DFT results

Within DFT-PBEsol, RbKPb₂As₂ (space group P3m1) (remark: doubtful) is found to have a mean clamped-ion dielectric constant of 12.21 and a static refractive index n(0) averaged over directions of 3.494.
yttrium oxytelluride (space group I4/mmm) was studied in EV93, where its mean clamped-ion dielectric constant equals 6.967, its static refractive index n(0) averaged over directions equals 2.640 and its extraordinary minus ordinary refractive index equals -0.392.
Within DFT (r2SCAN), C12H14N4O6Hg (space group P-1) is found to have a mean clamped-ion dielectric constant of 2.889 and a static refractive index n(0) averaged over directions of 1.700.
Within EV93, Ca3In2O5Se (space group P4/mmm) is found to have a mean clamped-ion dielectric constant of 4.759 and a static refractive index n(0) averaged over directions of 2.182.
Within DFT-PBEsol, Rb3K2CuAsP (space group R-3m) (R-3m order with 100% unlike pairs) (remark: doubtful) is found to have a mean clamped-ion dielectric constant of 6.350 and a static refractive index n(0) averaged over directions of 2.520.
FrLiHgSe₂ (space group I-4m2) was studied in DFT-PBEsol (remark: doubtful), where its mean clamped-ion dielectric constant equals 7.148 and its static refractive index n(0) averaged over directions equals 2.674.
Within DFT-PBEsol, MgPb₂Zn₃Te₆ (space group Pmm2) (remark: doubtful) is found to have a mean clamped-ion dielectric constant of 9.442 and a static refractive index n(0) averaged over directions of 3.073.
AgBSe₂ (space group I-42d) was studied in EV93, where its mean clamped-ion dielectric constant equals 8.356 and its static refractive index n(0) averaged over directions equals 2.891.
Within DFT-PBEsol, CuAu-ordered Ga2PAs (space group P-4m2) (-1% biaxial strain in the (001) plane) (remark: doubtful: the k-mesh, or the interpolation on it, may be too coarse) is found to have a mean clamped-ion dielectric constant of 12.07.
CsMg₂I₅ (space group C2) was studied in DFT-PBEsol, where its mean clamped-ion dielectric constant equals 3.491 and its static refractive index n(0) averaged over directions equals 1.869.
Rb₃SbSeTe₃ (space group R3m) was studied in DFT-PBEsol (remark: doubtful), where its mean clamped-ion dielectric constant equals 5.858 and its static refractive index n(0) averaged over directions equals 2.420.
Experimentally, HfO2 (monoclinic, P21/c) has a refractive index of 2.01 (film, at 550 nm, spectroscopic ellipsometry). Experimentally, unstrained HfO2 (phase not stated) has an electronic permittivity of 4 (refractive index squared). Within DFT-PBEsol, monoclinic hafnium(IV) oxide ((001)-plane biaxial strain: -2.25%) is found to have a mean clamped-ion dielectric constant of 4.895 and a static refractive index n(0) averaged over directions of 2.212.
Au₂ZnSiS₄ (space group I-4) was studied in DFT-PBEsol (remark: doubtful), where its mean clamped-ion dielectric constant equals 9.655 and its static refractive index n(0) averaged over directions equals 3.107.
Within DFT-PBEsol, CaP₂O₄ (space group I4/mmm) (remark: doubtful) is found to have a mean clamped-ion dielectric constant of 8.822 and a static refractive index n(0) averaged over directions of 2.970.
Within DFT-PBEsol, MgIn₂Se₂Te₂ (space group C2) (remark: doubtful) is found to have a mean clamped-ion dielectric constant of 8.300 and a static refractive index n(0) averaged over directions of 2.881.
Li₂Ta₂SeO₃ (space group P3m1) was studied in DFT-PBEsol (remark: doubtful), where its mean clamped-ion dielectric constant equals 9.487 and its static refractive index n(0) averaged over directions equals 3.080.
Within DFT-PBEsol, Ba₂AsBr (space group R-3m) (remark: doubtful) is found to have a mean clamped-ion dielectric constant of 6.373 and a static refractive index n(0) averaged over directions of 2.524.
Within DFT-PBEsol, NaBeAs (space group P6₃/mmc) ((10-10)-plane biaxial strain: +1%) (remark: doubtful) is found to have a mean clamped-ion dielectric constant of 8.337 and a static refractive index n(0) averaged over directions of 2.887.
ZnInPS (space group R3m) was studied in N12 (remark: doubtful), where its mean clamped-ion dielectric constant equals 7.461 and its static refractive index n(0) averaged over directions equals 2.731.
Within AM05, rubidium monouranate (space group Cmmm) is found to have a mean clamped-ion dielectric constant of 2.888 and a static refractive index n(0) averaged over directions of 1.699.
Within DFT-PBEsol, As₂InSe₄Cl (space group C2/m) (remark: doubtful) is found to have a mean clamped-ion dielectric constant of 14.72 and a static refractive index n(0) averaged over directions of 3.836.
sodium monouranate (space group Pbam) (+3% shear deformation between [010] and [100]) was studied in r²SCAN+D4, where its mean clamped-ion dielectric constant equals 3.579 and its static refractive index n(0) averaged over directions equals 1.892.
Within DFT-PBEsol, K₅AuP₂ (space group R-3m) (remark: doubtful) is found to have a mean clamped-ion dielectric constant of 6.116 and a static refractive index n(0) averaged over directions of 2.473.
CsHgSbCl₆ (space group P312) was studied in DFT-PBEsol, where its mean clamped-ion dielectric constant equals 3.283, its static refractive index n(0) averaged over directions equals 1.812, its extraordinary minus ordinary refractive index equals -0.216 and its lowest zone-center optical phonon frequency (negative if imaginary) equals 17.25 cm^-1.